First-principles data

compound; symmetry; system; observed; functional; calculated bandgap energy [eV]
Be2F3I; Cm; -; -; HSE06+D3; 6.08
CdMg4S4Se; I-4m2; -1.5% biaxial strain in the (110) plane; -; hybrid DFT (HSE06); 3.61
Heusler NbRu2Al; -; +1.5% axial strain in the [111] direction; -; r²SCAN+rVV10; 0.00
MgTiN2; R-3m; (0001) plane strained biaxially by +3%; -; revM06; 3.19
In3Al3GaSbAs6; Cm; -; -; evGW@r²SCAN; 1.17
CuSbTe; C2/c; same cell size and shape as AuSbTe; -; hybrid DFT (HSE06); 0.54
ordered WSe1.25Te0.75; P3m1; +1% axial strain in the [1-100] direction; -; hybrid DFT (HSE06); 0.79
Hf2ZrCN2; Fmmm; -; -; optB86b-vdW; 0.00
HfPd6Zn; P4/mmm; (001) plane strained biaxially by +0.75%; -; WC; 0.00
Pb2MgSSe2; Imm2; +1.5% axial strain in the [100] direction; -; hybrid DFT (HSE06); 1.12
ordered Sr0.5Ca0.5AgP; P-3m1; -; -; MS2; 0.36
monoclinic HfO2; -; -; band gap = 5.7 eV (monoclinic); vdW-DF; 4.11
Cu2HgGeS2Se2; C2; -; -; r²SCAN0; 1.74
K2ScBO4; I-4; -; -; DD-RSH-CAM; 7.48
ordered Mg0.25Zn0.75O; P3m1; +0.75% axial strain in the [0001] direction; Mg0.25Zn0.75O (alloy, wurtzite, P63mc): band gap = 3.8 eV (film, 300 K, optical absorption); hybrid DFT (HSE06); 2.90
TiNiSi; P4/nmm; -; -; hybrid DFT (HSE06); 0.00